| Compound | Symmetry | expt. | Functional | Cell volume per atom [A^3/atom] |
|---|---|---|---|---|
| CsBi3Se5 | Pnma | volume = 32.86 Å³/atom (293 K, diffraction) | r2SCAN0 | 33.0 |
| Tl2O | R-3m | volume = 22.51 Å³/atom (diffraction) | r2SCANh | 23.6 |
| NaCl-type TmAs | - | volume = 23.28 Å³/atom (diffraction) | vdW-DF3-opt2 | 23.0 |
| LaPd2As2 | I4/mmm | - | HSE06+D3 | 18.4 |